{"compound": "calcium iron oxide Ca₄FeO₅", "space_group": "#12", "method": "r2SCAN+U", "mass density [g/cm³]": 3.79, "decomposition energy (negative if stable) [meV atom⁻¹]": 37}
{"compound": "chromium(II) fluoride (CrF₂)", "space_group": "#61", "measured": "CrF2 (P21/c): volume 12.96 Å³/atom (diffraction)", "method": "r2SCANh", "cell volume per atom [Å3/atom]": 12.3}
{"compound": "potassium uranium oxide K₃U₄O₁₃", "space_group": "#107", "method": "r2SCAN+U", "mass density [g/cm³]": 6.98, "decomposition energy (negative if stable) [meV atom⁻¹]": 128}
{"compound": "lead palladium fluoride PbPdF₄", "space_group": "#131", "method": "DFT (r2SCAN)", "cell volume per atom [Å3/atom]": 17.9}